When CdMg3Se2Te2 [Pmmm] is calculated with MS2, the enthalpy of formation is -0.87 eV per atom. When brannerite-type cadmium metavanadate (+3% (010) biaxial strain) is calculated with r2SCAN+rVV10, the hole effective mass m_h* harmonically averaged over directions is 1.291 m0. We ran MACE-MPA-0 (machine-learned potential) on HfTaNi6 [P-6m2] (+2% biaxial strain in the (11-20) plane) and found that its atomic volume is 12.9 Å³ per atom. We ran WC on ZnWO4 [P2/c] (+1.5% uniaxial strain along [100], other dimensions held) and found that its computed band-gap energy is 2.85 eV. In the lab, LaRhGe3 (I4mm) shows a = 4.419, c = 10.049 Å (body-centred tetragonal, non-centrosymmetric, 300 K, powder XRD). We ran DFT-r2SCAN on LaRhGe3 [I4mm] and found that its lattice parameter a is 4.438 Å, its lattice parameter c is 10.08 Å, its D_calc is 7.691 g/cm3, its mean distance to the closest neighbouring atom is 2.590 Å, its shortest Ge–X distance (X in the first shell) is 2.410 Å and its first-shell Ge bond distance (max.) is 2.735 Å. We ran DFT-PBE on SnGe2SeTe2 [Imm2] (+1.2% biaxial strain in the (001) plane) and found that its atomic volume is 28.8 Å³ per atom. When calcite-type scandium borate [R-3c] (-2% (11-20) biaxial strain) is calculated with DFT-PBE (remark: doubtful), the hole effective mass m_h* harmonically averaged over directions is 1.504 m0. When AlInO3 [I4/mcm] is calculated with mBJ (remark: doubtful), the hole effective mass m_h* harmonically averaged over directions is 2.303 m0. When CaAl2HfO6 [Imm2] is calculated with revPBE, the m_e* is 1.18 m0. We ran DFT-PBE on niobium phosphide (NbP) [Fm-3m] and found that its enthalpy of formation is -0.65 eV per atom. We ran rev-vdW-DF2 on Ga2B4N5P [P3m1] (on the lattice of Al2B4N5P) and found that its density of states within about 0.4 eV of the Fermi energy is 0.178 states/eV per atom. We ran PBE+U on CrCuSr2F10 [P-1] and found that its atomic volume is 16.7 Å³ per atom. We ran WC on ordered Ta0.5Nb0.5C [R-3m] (at p = 3 GPa) and found that its density of states within about 0.2 eV of the Fermi energy is 0.333 states/eV per atom and its Fermi-surface average of v_F is 7.715 10⁵ m/s. We ran DFT (LDA) on titanium orthosilicate (TiSiO4) [Cmmm] (+3% (001) biaxial strain) and found that its first-shell Si bond distance (max.) is 1.861 Å and its out-of-plane strain ε_⊥ for the (001) orientation is -1.528 %. We ran DFT-PBEsol on V3CB2 [Amm2] and found that its density of states within about 0.4 eV of the Fermi energy is 0.582 states/eV per atom. When Ni2Pt3Co5 [P2/m] is calculated with DFT (LDA), the largest on-site spin moment is 1.652 Bohr magnetons. We ran DFT-r2SCAN on VNbO4 [Cmmm] (+2% biaxial strain in the (001) plane) and found that its first-shell V bond distance (max.) is 2.082 Å and its out-of-plane strain ε_⊥ for the (001) orientation is -3.167 %. We ran DFT-r2SCAN on scandium niobate (ScNbO4) [P-4m2] and found that its enthalpy of formation is -3.27 eV per atom. When a sheet of W3S5Te is calculated with DFT-HSE06, the computed minimum direct band gap is 2.331 eV. We ran DFT-PBEsol on SnVTe4 [P3m1] and found that its magnetic moment is 0.26 μB/atom. When Al2NiRh [P4/mmm] is calculated with LDA (VWN), the density of states within about 0.2 eV of the Fermi energy is 0.437 states/eV per atom and the Fermi-surface average of v_F is 4.541 10⁵ m/s. We ran DFT-PBEsol on NiPtFe2 [Pmmm] and found that its enthalpy of formation is -0.13 eV per atom. We ran DFT-PBEsol on InCN2 [P63/mmc] and found that its lattice parameter a is 3.643 Å, its lattice parameter c is 9.851 Å, its D_calc is 4.541 g/cm3 and its mean distance to the closest neighbouring atom is 1.540 Å. We ran DFT-PBEsol on CoFe2 [R32] (-1.5% (0001) biaxial strain) and found that its out-of-plane strain ε_⊥ for the (0001) orientation is 0.806 %. We ran DFT-PBE on NaLuS2 [R-3m] (+2.4% shear strain between [1-100] and [11-20]) (remark: doubtful) and found that its m_e* is 0.52 m0. We ran PBE+D3(BJ) on HgBi2TiO6 [P4mm] (at 2 GPa) and found that its computed band-gap energy is 1.92 eV. When SnBaSO6 [F-43m] is calculated with DFT-PBE (remark: doubtful), the density of states within about 0.2 eV of the Fermi energy is 0.346 states/eV per atom. We ran DFT-PBE on SnWO5 [Pmn21] (+3% uniaxial strain along [100], other dimensions held) and found that its mean distance to the closest neighbouring atom is 1.910 Å, its shortest Sn–X distance (X in the first shell) is 1.959 Å and its first-shell Sn bond distance (max.) is 2.183 Å. When zinc chromite (ZnCr2O4) [Fd-3m] (-2.4% (001) biaxial strain) is calculated with r2SCANh (remark: not the ground state), the largest on-site spin moment is 2.440 Bohr magnetons. When GaLaTe3 [P3m1] is calculated with PBE+D3(BJ), the computed band-gap energy is 0.33 eV. In the lab, BiSbSe2Te (alloy, R-3m) shows a band gap of 0.26 eV (5 K, onset of infrared transmittance). We ran PBE0@PBE on BiSbSe2Te [R3m] and found that its computed minimum direct band gap is 1.175 eV. When Sn3GeSi2N8 [Pm] is calculated with DFT-PBEsol (remark: doubtful: two programs disagree under PBEsol), the enthalpy of formation is -0.28 eV per atom.